First-principles data

With r2SCAN, we obtain for thorium titanate (C2/c, no. 15) (+0.5% uniaxial deformation along [010]) (remark: without LO-TO splitting) a highest optical phonon frequency at Γ of 733 1/cm. Experiment gives unstrained ThTi2O6 (brannerite (monoclinic), C2/m) a highest zone-centre phonon of 765 cm⁻¹ (ceramic, Raman spectroscopy).

Calculations on dhcp palladium with MEAM (force field) (remark: without LO-TO splitting) yield a highest optical phonon frequency at Γ of 194 1/cm.

With PBEsol, we obtain for anatase hafnium(IV) oxide (I4$_{1}$/amd, no. 141) (shear strain of +1.2% between the [110] and [001] directions) (remark: without LO-TO splitting) a highest optical phonon frequency at Γ of 658 1/cm. As measured, unstrained HfO2 (P21/c) has a highest zone-centre phonon of 773 cm⁻¹ (Raman scattering).

Calculations on CuCd$_{2}$ZnO$_{4}$ (P3m1, no. 156) with PET-OMat-S (machine-learned potential) (remark: without LO-TO splitting) yield a highest optical phonon frequency at Γ of 521 1/cm.

With PET-MAD-S 1.6 (machine-learned potential), we obtain for R8 Si (R-3) (remark: without LO-TO splitting) a highest optical phonon frequency at Γ of 478 1/cm. In the lab, Si (Fd-3m) shows a highest zone-centre phonon of 520 cm⁻¹ (Raman scattering).

With r2SCAN+rVV10+SOC, we obtain for t-tellurium (external pressure of 8 GPa) (remark: without LO-TO splitting) a highest optical phonon frequency at Γ of 138 1/cm. In the lab, Te (trigonal, P3121) at ambient pressure shows a highest zone-centre phonon of 140 cm⁻¹ (300 K, Raman scattering).

Calculations on SrBiCuS$_{3}$ (Cmcm, no. 63) with AM05 (remark: without LO-TO splitting) yield a highest optical phonon frequency at Γ of 275 1/cm.

With MACE-MPA-0 (machine-learned potential), we obtain for cubic Laves phase CaPd$_{2}$ (remark: without LO-TO splitting) a highest optical phonon frequency at Γ of 220 1/cm.

Calculations on zinc metasilicate (Imm2, no. 44) (initial space group Cm) with r2SCAN (remark: without LO-TO splitting) yield a highest optical phonon frequency at Γ of 904 1/cm.

Calculations on ZrO2 (P42/nmc) (+1% uniaxial strain along [001]) with CHGNet 0.3.0 (machine-learned potential) (remark: without LO-TO splitting) yield a highest optical phonon frequency at Γ of 587 1/cm. When unstrained ZrO2 (tetragonal, P42/nmc) is measured, the highest zone-centre phonon is 648 cm⁻¹ (powder, Raman spectroscopy).

With PET-OMat-S (machine-learned potential), we obtain for B2 MgAg (remark: without LO-TO splitting) a highest optical phonon frequency at Γ of 194 1/cm.

With MACE-MPA-0 (machine-learned potential), we obtain for Hf$_{2}$ZrNbO$_{8}$ (Pmm2, no. 25) (remark: without LO-TO splitting) a highest optical phonon frequency at Γ of 683 1/cm.

With PBEsol, we obtain for Ga2AlAs3 (P3m1) (remark: without LO-TO splitting) a highest optical phonon frequency at Γ of 363 1/cm.

Calculations on zirconium(III) nitride (P6$_{3}$/mmc, no. 194) (-1.6% (0001) biaxial strain) with PBEsol (remark: without LO-TO splitting) yield a highest optical phonon frequency at Γ of 645 1/cm.

Calculations on tetragonal platinous sulfide (+1.5% (100) biaxial strain) with PBEsol (remark: without LO-TO splitting) yield a highest optical phonon frequency at Γ of 457 1/cm.

With PET-OMat-S (machine-learned potential), we obtain for ScHgC2 (P4/nmm) (remark: without LO-TO splitting) a highest optical phonon frequency at Γ of 1608 1/cm.